orthorhombic Cs2NiAs2 (Cmcm, #63) by PBE → cell volume per atom 33 Å^3/atom
tetragonal Pb2ZrSnO6 (I4/m, #87) by r²SCAN → cell volume per atom 14 Å^3/atom
hexagonal Na2AgSn (P6_3/mmc, #194), +2.25% uniaxial strain along [0001] by PBE → cell volume per atom 27 Å^3/atom
Fe2PtPd (Cmmm) by SevenNet-0 (machine-learned potential) → cell volume per atom 14 Å^3/atom
HfWN2 (P-6m2), +1.5% biaxial strain in the (0001) plane by r²SCAN → cell volume per atom 11 Å^3/atom
WMn4Co10Ge5 (R-3m) by PBE → cell volume per atom 12 Å^3/atom
hexagonal ZnS (P6_3mc, #186), +1.6% biaxial strain in the (0001) plane by PBEsol → cell volume per atom 20 Å^3/atom; vs experimental value: unstrained ZnS (10-layer polytype, P63mc): volume 19.76 Å³/atom (diffraction)
Ca7La (P-6m2), -2% biaxial strain in the (0001) plane by r²SCAN → cell volume per atom 41 Å^3/atom
hexagonal BiAlO3 (P6_3/mmc, #194) by PBE → cell volume per atom 13 Å^3/atom
hexagonal ScTaMn4 (P-6m2, #187) by PBEsol → cell volume per atom 13 Å^3/atom
B1 LaN by PET-OMAD-S (machine-learned potential) → cell volume per atom 18 Å^3/atom; vs experimental value: volume 18.62 Å³/atom (diffraction)
orthorhombic DyLaNi2C4 (Amm2, #38), -1.2% biaxial strain in the (001) plane by SevenNet-l3i5 (machine-learned potential) → cell volume per atom 13 Å^3/atom
cohenite (Fe3C) by r²SCAN → cell volume per atom 10 Å^3/atom; vs experimental value: volume 9.70 Å³/atom (320 K, diffraction)
monoclinic Ge2Sb2S2Te3 (Cm, #8) by PET-OMat-S (machine-learned potential) → cell volume per atom 30 Å^3/atom
monoclinic CoAuNi2Ge4 (Pm, #6) by PBEsol → cell volume per atom 14 Å^3/atom
orthorhombic Cd2GeZnS4 (Amm2, #38), at 6 GPa by LDA (remark: doubtful) → cell volume per atom 17 Å^3/atom
cubic TaMoCo4 (F-43m, #216) by PBEsol → cell volume per atom 12 Å^3/atom
K3S2O (P3), -1.6% biaxial strain in the (0001) plane by PBE → cell volume per atom 27 Å^3/atom
tetragonal Ti5RhAl10 (P4mm, #99) by PBEsol → cell volume per atom 15 Å^3/atom
fcc Co by PBEsol → cell volume per atom 10 Å^3/atom; vs experimental value: volume 11.17 Å³/atom (diffraction)
tetragonal BaTiO3, +2.4% uniaxial strain along [001] by revPBE → cell volume per atom 14 Å^3/atom; vs experimental value: unstrained BaTiO3 (P4mm): volume 12.85 Å³/atom (diffraction)
rhombohedral Sn5ZnSe6 (R3, #146) by PET-MAD-S 1.6 (machine-learned potential) → cell volume per atom 32 Å^3/atom
monoclinic Ta6WSi7 (C2/m, #12) by PBEsol → cell volume per atom 16 Å^3/atom
trigonal Co2Ag2AlAs (P3m1, #156), +3% uniaxial strain along [0001] by PBE → cell volume per atom 16 Å^3/atom